When TiNi4Zn2Ge (P4/mmm) is calculated with AM05, the cell volume per atom is 12.0 Å3/atom.
We ran rVV10 on CS14 (R-3m) and found that its cell volume per atom is 25.4 Å3/atom. Experiment gives it a volume of 25.30 Å³/atom (diffraction).